We ran MACE-MPA-0 (machine-learned potential) on Al (space group Fm-3m) (+2% biaxial strain in the (001) plane) and found that its average volume per atom is 17 Å³ per atom. As measured, unstrained Al (Fm-3m) has a volume of 16.41 Å³/atom (diffraction).
When monoclinic Ru2Cl3Br3 (space group Pm) is calculated with PBE+D3(BJ), the lattice parameter a is 6.296 Å, the cell parameter along the b axis is 5.731 Å, the c is 10.86 Å, the mass per unit volume is 4.647 g/cm^3, the average nearest-neighbor distance is 2.412 Å and the cell angle beta (conventional cell) is 91.05 °.
We ran CHGNet 0.3.0 (machine-learned potential) on monoclinic HfZrO4 (space group P21/c) and found that its average volume per atom is 13 Å³ per atom.
We ran r²SCAN on an ultrathin sheet of ZrS2 (on the lattice of SnS2) and found that its electron affinity is 5.2 eV.
When monoclinic MgZn7S8 (space group Pm) is calculated with HSE06@PBE, the calculated VBM–CBM gap is 3.5 eV.
When trigonal GaAlAs2 (space group P3m1) (+4.5% biaxial strain in the (0001) plane) is calculated with GGA-PBEsol, the lattice parameter a is 4.191 Å, the c is 19.44 Å, the mass per unit volume is 4.154 g/cm^3, the average nearest-neighbor distance is 2.482 Å, the minimum first-shell coordination distance d_min of As is 2.477 Å and the maximum first-shell bond length around arsenic is 2.540 Å.
When trigonal Ca3P2 (space group P-3m1) (+2% uniaxial strain along [11-20]) is calculated with LDA, the average volume per atom is 24 Å³ per atom.
We ran GGA-PBE on La2WMoN6 (space group Pmm2) (+1.2% uniaxial strain along [010]) and found that its average volume per atom is 14 Å³ per atom.
When monoclinic NiAl (space group C2/m) (+2% biaxial strain in the (010) plane) is calculated with EAM (force field), the strain energy per atom is 9.296 meV atom⁻¹ and the average in-plane normal stress (+ tensile, − compressive) is 5.995 GPa.
When an ultrathin sheet of SbNbC2 (+1.2% uniaxial strain in its plane, at right angles to a shortest lattice vector) is calculated with PBE+SOC, the calculated minimum vertical band gap is 1.568 eV.
We ran GGA-PBE on hexagonal Tb3MnBi5 (space group P63/mcm) and found that its average volume per atom is 28 Å³ per atom.
When monoclinic Ga3AlN4 (space group Cm) (-1% biaxial strain in the (001) plane) is calculated with GGA-PBE, the strain energy per atom is 2.611 meV atom⁻¹ and the average in-plane normal stress (+ tensile, − compressive) is -3.576 GPa.